Simulation summary

r2SCAN+rVV10 run on BaYCuTe3 [Cmcm] finished: volume = 30.9 Å³ per atom [expt.: volume 30.44 Å³/atom (diffraction)]
r2SCAN+rVV10 run on Pt3Rh4Se11S2 [No. 143] finished: volume = 19.7 Å³ per atom
r2SCAN run on Ni2Cu49Ge6 [Cm] finished: volume = 11.8 Å³ per atom
r2SCAN+rVV10 run on Mg2CdTeSe2 [Cmc21] finished: volume = 28.8 Å³ per atom
r2SCAN run on ordered Cd0.5Zn0.5P2 [No. 76] finished: volume = 21.4 Å³ per atom
r2SCAN+rVV10 run on Ba2La12PdTe13 [R-3] finished: volume = 34.5 Å³ per atom
r2SCAN run on Na2MgO2 [Ibam] finished: volume = 13.3 Å³ per atom
r2SCAN run on Ho2ScOsB8 [No. 26] finished: volume = 10.6 Å³ per atom
r2SCAN run on KIr2O4 [R-3m] finished: volume = 15.0 Å³ per atom
r2SCANh run on SrAgAsO4 [No. 63] finished: volume = 15.1 Å³ per atom
r2SCAN run on rhombohedral lead(II) zirconate [No. 161] finished: volume = 14.6 Å³ per atom [expt.: PbZrO3 (Pbam): volume 14.27 Å³/atom (100 K, diffraction)]
HSE06 run on Cu2GeSeS2 [No. 44] finished: volume = 19.7 Å³ per atom
r2SCANh run on Cu15BeB16PSe31 [No. 1] finished: volume = 16.7 Å³ per atom
r2SCAN run on ScTiC2 [No. 166] finished: volume = 11.3 Å³ per atom
r2SCAN+rVV10 run on Ca2IrAs [Amm2] finished: volume = 23.1 Å³ per atom
r2SCAN run on Hf3Pb2C2 [No. 166] finished: volume = 18.6 Å³ per atom
r2SCAN run on Re2Fe [No. 139] finished: volume = 13.8 Å³ per atom
LDA run on Zr7W2Ge2C8 [No. 194] finished: volume = 13.0 Å³ per atom
r2SCAN run on BaCa(CO3)2 [P21/m] finished: volume = 13.3 Å³ per atom [expt.: volume 13.32 Å³/atom (diffraction)]
r2SCAN run on Y17MnGa5HfO36 [Cm] finished: volume = 13.1 Å³ per atom
r2SCAN+rVV10 run on KAuTe [No. 194] finished: volume = 30.4 Å³ per atom [expt.: volume 30.36 Å³/atom (diffraction)]
r2SCAN run on Sc4NbC4Br [No. 166] finished: volume = 14.0 Å³ per atom
r2SCAN+rVV10 run on InGa5Al2N8 [I-4m2] finished: volume = 11.6 Å³ per atom
r2SCAN+rVV10 run on K3Mg2SbO6 [No. 12] finished: volume = 12.8 Å³ per atom